Calculated properties

DFT (LDA) predicts that ordered AlP0.4As0.6 (#160) has an electron effective mass of 0.32 m_e.
DFT-PBE predicts that a free-standing 2D crystal of Cl2 Hf1 P2 Zr1 (remark: doubtful) has an ionization potential of 6.6 eV.
DFT-PBEsol gives zinc-blende BeO a formation energy of -2.8 eV/atom. As measured, BeO (P63mc) has a formation enthalpy of -609.4 kJ/mol (298 K).
DFT-r2SCAN predicts that ZrNbW2N4 (Pmm2) (-1% biaxial strain in the (001) plane) (remark: doubtful) has an energy relative to the unstrained cell of 4.709 meV/atom.
DFT-r2SCAN predicts that KLaTi2O6 (Pmm2) (on the lattice of KLaHf2O6) has a hole mass (harmonic mean over directions) of 1.607 m_e.
PBE+D3(BJ) gives TaMoSe4 (Cm) (+1% biaxial strain in the (100) plane) a volume of 21 Å³/atom.
rigid-ion Morse (force field) predicts that GeSiO4 (F-43m) has a shear modulus (Hill average) of 41.05 GPa, a Young's modulus (Hill average) of 110.9 GPa, an elastic constant C11 of 152.5 GPa, an elastic constant C12 of 109.0 GPa, an elastic constant C44 of 62.67 GPa and a Poisson's ratio (Hill average) of 0.350.
PBE+D3(BJ) predicts that Mo1 S2 Se2 W1 (#187) (remark: doubtful) has a mean electronic relative permittivity of 13.06 and a long-wavelength refractive index (mean over directions) of 3.613.
PET-MAD-S 1.6 (machine-learned potential) predicts that ordered Hf0.2Zr0.8N (#166) has an elastic constant C44 of 167.7 GPa, a Poisson's ratio (Hill average) of 0.241, a longitudinal speed of sound in a polycrystal of 6.755 km/s, a transverse speed of sound in a polycrystal of 3.945 km/s and an elastic Debye temperature of 567.9 K.
DFT-PBE predicts that Bi1 In1 S2 (#187) (under 1.5 GPa) has a mean Fermi velocity of 3.889 10⁵ m/s.
r2SCAN+rVV10 predicts that ordered W0.25Mo0.75Se2 (#25) has a density of 7.362 g/cm³, a mean distance to the nearest neighbour of 2.531 Å, a lattice constant a of 3.309 Å, a lattice constant b of 13.13 Å, a lattice constant c of 5.731 Å and a mean distance from the Se site to its 3 nearest neighbours of 2.532 Å.
HSE06@PBE predicts that Ge1 Mg1 N2 (#166) has a calculated band gap of 3.6 eV. Measurements on Ge1 Mg1 N2 (Pna21) find a band gap of 4.28 eV (film, optical transmittance).
HSE03 gives rutile FeF2 (P42/mnm) a calculated band gap of 3.4 eV.
DFT-PBEsol gives Mo2 Si6 W1 (#21) a longest distance from Mo to its first shell of neighbours of 2.667 Å.
MACE-MPA-0 (machine-learned potential) gives LuSc2N3 (Immm) a bulk modulus of 193 GPa.
DFT-PBEsol gives Co8 Nb2 Ta1 Ti1 (#160) (biaxially strained by -3% in the (0001) plane) a density of states within about 0.4 eV of the Fermi level of 1.389 states/eV per atom, an energy relative to the unstrained cell of 37.89 meV/atom and a mean in-plane stress, positive in tension of -17.19 GPa.
LAK gives rutile WO2 (#136) (remark: doubtful: it includes the strain energy of another functional's geometry) a formation energy of -2.0 eV/atom. As measured, WO2 (P21/c) has a formation enthalpy of -570 kJ/mol (298 K).
PET-OMat-S (machine-learned potential) gives Hf1 O8 V2 W1 (#3) a bulk modulus of 152 GPa.
DFT-PBEsol predicts that ordered Cd0.5Zn0.5Te (#156) has a lattice constant a of 4.410 Å, a lattice constant c of 14.61 Å, a density of 5.843 g/cm³, a mean distance to the nearest neighbour of 2.687 Å, a shortest distance from Zn to its first shell of neighbours of 2.627 Å and a longest distance from Zn to its first shell of neighbours of 2.674 Å.
SevenNet-l3i5 (machine-learned potential) predicts that A15 Cr3Pt (starting from the Pm-3n structure) has an energy relative to the P63/mmc structure of -24.28 meV/atom.
PET-OMat-S (machine-learned potential) gives As1 H3 Mg3 (#221) (remark: without LO-TO splitting) a highest zone-center phonon of 627 cm-1.
SevenNet-0 (machine-learned potential) predicts that Cd3 Se2 Te2 Zn1 (#156) (remark: without LO-TO splitting) has a highest zone-center phonon of 177 cm-1.
PBE+D3(BJ) predicts that Al1 B2 Ga1 N4 (#25) has a formation energy of -0.2 eV/atom.
DFT-PBE predicts that Ta2NbVO10 (Pm) has a calculated smallest direct gap of 1.280 eV.